Simulation summary

Measurements on unstrained Te (crystalline tellurium (helical chains), P3121) find a highest zone-centre phonon of 144 cm⁻¹ (Raman spectroscopy). When trigonal tellurium (P3121) (+3% biaxial strain in the (0001) plane) is calculated with PBE+D3(BJ) (remark: without LO-TO splitting), the ω_max(Γ) is 128 cm^-1.
When MnCsH3 (Pm-3m) is calculated with DFT (PBEsol) (remark: doubtful), the directional harmonic mean hole mass ⟨1/mh*⟩⁻¹ is 1.625 m₀.
When SnCdSe2 (R-3m) is calculated with MACE-MPA-0 (machine-learned potential), the E_f is -0.46 eV atom⁻¹.
We ran EAM (force field) on PdPtCo2 (Pmmm) (+1.5% biaxial strain in the (001) plane, other dimensions held) and found that its average of the two in-plane principal stresses (tension taken as positive) is 6.981 GPa.
We ran MACE-MPA-0 (machine-learned potential) on HfSi4C3Ge2 (I-4m2) and found that its stiffness matrix element C44 is 27.01 GPa, its ν_VRH is 0.374, its vL (polycrystal) is 5.368 km/s, its aggregate shear-wave velocity VS is 2.404 km/s and its ΘD (elastic) is 326.6 K.
We ran DFT-LDA on BiAgPI (R3m) and found that its V/N is 25.3 Å³/atom.
We ran DFT (PBE) on NbTa5N6 (Cm) and found that its V/N is 11.6 Å³/atom.
In experiments on unstrained Cr2Ta (P63/mmc), the volume is 14.11 Å³/atom (diffraction). When C14 Cr2Ta (+2.4% biaxial strain in the (11-20) plane) is calculated with DFT (PBE), the V/N is 14.2 Å³/atom.
When SnZrSr2O6 (I4/m) is calculated with DFT (PBE), the average electron effective mass is 0.50 m₀.
When ZnHgCaO3 (Cm) (at 8 GPa) is calculated with DFT (PBEsol), the V/N is 12.2 Å³/atom.
We ran PBE+D3(BJ) on WSTe (P-6m2) (-1.2% biaxial strain in the (0001) plane) and found that its V/N is 20.1 Å³/atom.
We ran LAK on HfNbN2 (P4/mmm) and found that its near-Fermi-level density of states (DOS, window half-width ≈ 0.2 eV) is 0.419 states/eV per atom.